Calculations on Ti3Ag (Pm-3m, No. 221) (-2% (001) biaxial strain) with EAM (force field) yield a volume per atom of 17.8 Å3/atom. In the lab, unstrained Ti3Ag (P4/mmm) shows a volume of 17.31 Å³/atom (diffraction). With PW91, we obtain for ordered Cs0.75Rb0.25 (Fm-3m, No. 225) (+2% (111) biaxial strain) a volume per atom of 83.3 Å3/atom. With WC, we obtain for wurtzite CdTe a volume per atom of 33.9 Å3/atom. Experimentally, CdTe (F-43m) has a volume of 34.01 Å³/atom (diffraction). With GGA-PBEsol, we obtain for HfSnGeSiO8 (Pmmm) a volume per atom of 10.7 Å3/atom. With PET-OMat-S (machine-learned potential), we obtain for Ni3Au3Sn2 (R-3m, No. 166) (-0.75% (11-20) biaxial strain) a volume per atom of 16.6 Å3/atom. Calculations on ThCr2Si2-type KNi2Se2 (pressure: 1.5 GPa) with PET-MAD-S 1.6 (machine-learned potential) yield a volume per atom of 19.3 Å3/atom. In experiments on KNi2Se2 (I4/mmm) at ambient pressure, the volume is 20.49 Å³/atom (300 K, diffraction). With PET-OMAD-S (machine-learned potential), we obtain for ZrTi4Nb3N8 (R3m, No. 160) (+2% uniaxial deformation along [0001]) a volume per atom of 10.1 Å3/atom. With r²SCAN, we obtain for InSe (I4/mcm) (-1% uniaxial strain along [001]) a volume per atom of 28.2 Å3/atom. With LDA, we obtain for ScGa2N3 (P3m1, No. 156) a volume per atom of 12.1 Å3/atom. With PET-MAD-S 1.6 (machine-learned potential), we obtain for ordered Nb0.5Ta0.5Ge (P4/mmm, No. 123) a volume per atom of 17.8 Å3/atom. Calculations on EuCo9P4 (I4/mcm, No. 140) with PBE+U yield a volume per atom of 12.0 Å3/atom. With GFN1-xTB (tight binding), we obtain for ordered Sn0.25Ge0.125Si0.625 (R3m, No. 160) (+2% (100) biaxial strain) a volume per atom of 25.1 Å3/atom. With LDA, we obtain for wurtzite InN (P6_3mc, No. 186) (+1.6% (0001) biaxial strain) a volume per atom of 15.3 Å3/atom. As measured, unstrained InN (P63mc) has a volume of 15.39 Å³/atom (diffraction). Calculations on PbAl2ZrO6 (Imm2, No. 44) with MACE-MPA-0 (machine-learned potential) yield a volume per atom of 11.0 Å3/atom. With rigid-ion Morse (force field), we obtain for ordered Ge0.25Si0.75O2 (C2/m, No. 12) (pressure: 4 GPa) a volume per atom of 8.5 Å3/atom. Calculations on ordered FeGe0.5Si0.5 (P2_1, No. 4) (pressure: 1.5 GPa) with MACE-MPA-0 (machine-learned potential) yield a volume per atom of 11.6 Å3/atom. Calculations on Sn2Ge2SSe7 (Cm) with rev-vdW-DF2 yield a volume per atom of 24.3 Å3/atom. With GGA-PBEsol, we obtain for MnSbSe2I (C2/m, No. 12) (moments aligned ferromagnetically) a volume per atom of 25.8 Å3/atom. As measured, MnSbSe2I (C2/m) has a volume of 27.15 Å³/atom (153 K, diffraction). With PBE+rVV10L, we obtain for Re2S3Se (P3m1) a volume per atom of 18.2 Å3/atom. Calculations on LiNbS3 (R3c) with r²SCAN yield a volume per atom of 19.5 Å3/atom. Calculations on AuSn8Sb (C222) (+0.75% biaxial strain in the (001) plane) with GGA-PBE yield a volume per atom of 28.5 Å3/atom. Calculations on ordered In0.75Ga0.25P0.5As0.5 (Cm, No. 8) (+1% (001) biaxial strain) with PET-MAD-S 1.6 (machine-learned potential) yield a volume per atom of 25.9 Å3/atom. With GGA-PBEsol, we obtain for Ti2VCN2 (C2/m, No. 12) (-1% (100) biaxial strain) a volume per atom of 9.1 Å3/atom. With GGA-PBEsol, we obtain for K2Au3 (Immm) a volume per atom of 26.2 Å3/atom. As measured, it has a volume of 27.04 Å³/atom (diffraction).